First-principles data

Crystal & Functional & C33 [GPa] & C44 [GPa] & C66 [GPa] & experiment \\
\hline
matlockite-type strontium fluorochloride & DFT-LDA & 91.3 & 32.5 & 36.1 & C33 = 76.8 GPa (ultrasonic and Brillouin scattering), C44 = 28.7 GPa (ultrasonic and Brillouin scattering), C66 = 31.5 GPa (ultrasonic and Brillouin scattering) \\